Calculated properties

[DFT-PBE] Ba₃SnTi₂O₉ [No. 35] (remark: doubtful): directional harmonic mean hole mass ⟨1/mh*⟩⁻¹ = 1.104 m₀
[DFT-PBE] NaSb₃O₉ [No. 191] (remark: doubtful): density of electronic states g(E) within roughly 0.4 eV on either side of the Fermi level = 0.518 states/eV per atom
[MACE-MPA-0 (machine-learned potential)] BC₂N [No. 25]: volume = 6 Å3/atom
[vdW-DF] ZrReS4 [P-6m2]: volume = 22 Å3/atom
[DFT-PBE] germanium(II) sulfide [No. 160] (remark: without LO-TO splitting): highest optical phonon frequency at Γ = 208 cm^-1
[GLLB-SC] GeBi₃SbTe₇ [No. 156], biaxially strained by +2.4% in the (0001) plane, cell otherwise fixed: directional harmonic mean hole mass ⟨1/mh*⟩⁻¹ = 0.302 m₀
[DFT-PBE] HFeSe₂ [No. 58]: net magnetization = 0.2 μB per atom
[r²SCAN+D3(BJ)] ordered Hf₀.₆Zr₀.₄STe [No. 156], under biaxial strain of +1.5% in the (0001) plane: unit-cell edge length a = 3.847 angstrom, c lattice constant = 31.56 angstrom, ρ = 6.224 g/cm^3, mean distance to the closest neighbouring atom = 2.693 angstrom, shortest bond length from Te to its first coordination sphere = 2.855 angstrom, longest Te–neighbour distance in the first coordination sphere = 2.916 angstrom
[DFT-PBE] AgInSe2 [I4/mcm]: volume = 24 Å3/atom [observed: AgInSe2 (I-42d): volume = 27.27 Å³/atom (diffraction)]
[DFT-PBE] GaAl2N3 [Cm], Cm order with 44% unlike pairs: volume = 11 Å3/atom
[DFT-PBE] MgCd2ZnSe4 [I-4], +1.2% biaxial strain in the (001) plane: effective mass of electrons = 0.10 m₀
[PW91] TmHg [Pm-3m] (remark: doubtful: the average over energy may be far from the value at the Fermi level itself, and can even change the other way): density of electronic states g(E) within roughly 0.2 eV on either side of the Fermi level = 4.075 states/eV per atom, mean Fermi velocity ⟨vF⟩ = 0.997 10⁵ m/s, spin polarisation of the electronic states near the Fermi level = -86.34 %
[DFT (r2SCAN)] Mg₂ZnO₃ [No. 164], ε_[0001] = +0.8%, uniaxial: volume = 9 Å3/atom
[RPBE] Cs₃CdCl₅ [No. 140]: calculated electronic band gap = 3.9 eV
[GW (G₀W₀@PBEsol)] marcasite-type iron diphosphide: calculated electronic band gap = 0.5 eV [observed: band gap = 0.4 eV (C18)]
[MACE-MPA-0 (machine-learned potential)] HfTaCSi [No. 123]: C44 = 70.74 GPa, ν (Hill average) = 0.263, vL (polycrystal) = 5.401 km s⁻¹, polycrystalline shear wave velocity = 3.062 km s⁻¹, θD from elastic constants = 412.7 K
[DFT-PBEsol] AgCu₂Sn [No. 38], under biaxial strain of -1.5% in the (100) plane: volume = 15 Å3/atom
[DFT-PBEsol] Ag2TaNbO6 [R-3]: ΔHf = -2.0 eV atom⁻¹
[DFT-PBE] ScAlN2 [P3m1] (remark: without LO-TO splitting): highest optical phonon frequency at Γ = 657 cm^-1
[DFT-PBEsol] ordered HgS₀.₅Te₀.₅ [No. 160], constrained to the Cd₂STe lattice: density of electronic states g(E) within roughly 0.2 eV on either side of the Fermi level = 0.083 states/eV per atom
[DFT (LDA)] VWN2Se2 [P4/mmm]: maximum site-projected spin moment = 0.117 Bohr magnetons
[DFT-PBE] YTaO4 [C2/m], -1% uniaxial strain along [100]: volume = 15 Å3/atom [observed: unstrained YTaO4 (P2/c): volume = 12.22 Å³/atom (diffraction)]
[SevenNet-0 (machine-learned potential)] Sr₃EuSi₈ [No. 155]: C11 = 72.95 GPa, C12 = 54.73 GPa, C13 = 47.94 GPa, C33 = 85.89 GPa, C44 = 4.91 GPa
[MACE-MPA-0 (machine-learned potential)] B20 rhodium monosilicide: lowest Γ-point phonon frequency excluding acoustic modes (imaginary reported as negative) = 103.9 cm^-1